First-principles data

optB88-vdW predicts that ordered Ru3Al2Si0.5Ge0.5 (C2/m) has a density of states within about 0.4 eV of the Fermi level of 0.561 states/eV per atom.
GGA-PBEsol predicts that In2AlN2Sb (P3m1) (remark: doubtful) has a density of states within about 0.4 eV of the Fermi level of 0.210 states/eV per atom.
MS-PBEl gives C10H6As4O4 (Fmmm) (+2.4% biaxial strain in the (001) plane) a density of states within about 0.4 eV of the Fermi level of 0.052 states/eV per atom.
GGA-PBEsol gives Nb8Co4SnSb3 (Cm) (at the lattice parameters of Hf8Co4SnSb3) a density of states within about 0.4 eV of the Fermi level of 0.955 states/eV per atom, a spin polarisation near the Fermi level of 3.17 % and a largest spin moment on one atom of 0.670 μB.
rVV10 predicts that CdZnO2 (Pmmm) (at 8 GPa) has a density of states within about 0.4 eV of the Fermi level of 0.160 states/eV per atom.
GGA-PBEsol gives BaCuMnTe3 (P21/m) (at the lattice parameters of BaCuMnSe3) a density of states within about 0.4 eV of the Fermi level of 0.613 states/eV per atom, a spin polarisation near the Fermi level of -52.77 % and a largest spin moment on one atom of 1.945 μB.
SCAN gives Ba3TaTi2O9 (P-3m1) a density of states within about 0.4 eV of the Fermi level of 0.224 states/eV per atom.
r2SCAN+rVV10 gives Fe2Ga2O5 (P-3m1) (spins ferromagnetic) a density of states within about 0.4 eV of the Fermi level of 0.230 states/eV per atom, a spin polarisation near the Fermi level of -85.24 % and a largest spin moment on one atom of 3.663 μB.
In the lab, TiCo2Al (Fm-3m) shows an ordered moment of 0.35 μB (for Co). GGA-PBEsol gives TiCo2Al (P4/mmm) a density of states within about 0.4 eV of the Fermi level of 0.753 states/eV per atom, a spin polarisation near the Fermi level of 10.10 % and a largest spin moment on one atom of 0.252 μB.
r2SCAN+rVV10 predicts that MoReS4 (P21/m) (pressure: 2 GPa) has a density of states within about 0.4 eV of the Fermi level of 0.270 states/eV per atom.
WC predicts that La3TiSb5 (P63/mcm) (remark: doubtful: the k-mesh, or the interpolation on it, may be too coarse) has a density of states within about 0.4 eV of the Fermi level of 0.441 states/eV per atom.
TM gives V10Os (C2/m) (remark: doubtful: the cell isn't fully relaxed) a density of states within about 0.4 eV of the Fermi level of 1.312 states/eV per atom.
r2SCAN+SOC predicts that RhSn4 (P3121) has a density of states within about 0.4 eV of the Fermi level of 0.287 states/eV per atom.
HSE12 gives Ti6VCrMn8 (I4/mmm) a density of states within about 0.4 eV of the Fermi level of 0.595 states/eV per atom.
LDA predicts that NbSn3S2Se6 (P2/m) (-0.5% uniaxial strain along [001]) has a density of states within about 0.4 eV of the Fermi level of 0.285 states/eV per atom.
SCAN gives ordered Ta0.5Nb0.5O2 (Pmn21) a density of states within about 0.4 eV of the Fermi level of 0.413 states/eV per atom.
r²SCAN gives TiTe (Cmcm) a density of states within about 0.4 eV of the Fermi level of 0.686 states/eV per atom.
r²SCAN predicts that Ca2Co2Cu (Immm) (ferromagnetic alignment) has a density of states within about 0.4 eV of the Fermi level of 0.810 states/eV per atom, a spin polarisation near the Fermi level of -56.69 % and a largest spin moment on one atom of 1.416 μB.
r²SCAN gives Fe2Ni9As (P4/mmm) (pressure: 2.5 GPa) a density of states within about 0.4 eV of the Fermi level of 0.663 states/eV per atom, a spin polarisation near the Fermi level of -51.44 % and a largest spin moment on one atom of 3.187 μB.
r²SCAN predicts that MnNi2 (P21/m) (-3% uniaxial deformation along [100]) (remark: doubtful: the cells may be in different spin or electronic states, so their differences needn't come from the stated change) has a density of states within about 0.4 eV of the Fermi level of 1.076 states/eV per atom and a largest spin moment on one atom of 3.581 μB.
r²SCAN gives SrMg2Ir4Si4 (I-42m) (pressure: 2.5 GPa) a density of states within about 0.4 eV of the Fermi level of 0.365 states/eV per atom.
r²SCAN gives PuB12 (Fm-3m) (+3% uniaxial deformation along [001]) a density of states within about 0.4 eV of the Fermi level of 0.162 states/eV per atom, a spin polarisation near the Fermi level of 23.02 %, a largest spin moment on one atom of 4.546 μB, an energy relative to the unstrained cell of 9.074 meV/atom and a uniaxial stress, positive in tension of 12.23 GPa.
optPBE-vdW predicts that Y8CoAg2 (C2/m) has a density of states within about 0.4 eV of the Fermi level of 1.021 states/eV per atom.
HSE06 predicts that Pd6Mn5Fe (C2/m) (remark: not the ground state) has a density of states within about 0.4 eV of the Fermi level of 0.293 states/eV per atom, a spin polarisation near the Fermi level of -22.90 % and a largest spin moment on one atom of 4.441 μB.
r²SCAN gives CoPd2 (Immm) (ferromagnetic alignment) a density of states within about 0.4 eV of the Fermi level of 0.761 states/eV per atom, a spin polarisation near the Fermi level of -68.44 % and a largest spin moment on one atom of 2.301 μB.
LDA gives TaS2 (Fmm2) (started as Fmm2) a density of states within about 0.4 eV of the Fermi level of 0.644 states/eV per atom.
HSE06 predicts that CrAl12 (Im-3) has a density of states within about 0.4 eV of the Fermi level of 0.300 states/eV per atom.
r²SCAN gives WCrPt6 (Pmm2) a density of states within about 0.4 eV of the Fermi level of 0.873 states/eV per atom and a largest spin moment on one atom of 3.242 μB.
SCAN gives Ti2Mo2SSe7 (P3m1) a density of states within about 0.4 eV of the Fermi level of 0.256 states/eV per atom.
LDA gives V4O9 (Pnma) (uniaxially strained by +1.5% along [010], zero transverse strain) a density of states within about 0.4 eV of the Fermi level of 0.304 states/eV per atom, a spin polarisation near the Fermi level of 37.60 % and a largest spin moment on one atom of 0.962 μB.
GGA-PBEsol gives Ba2AgB2S6 (C2/m) a density of states within about 0.4 eV of the Fermi level of 0.144 states/eV per atom.
r2SCAN+SOC gives Pd8Pb2Bi (C2/m) a density of states within about 0.4 eV of the Fermi level of 0.480 states/eV per atom.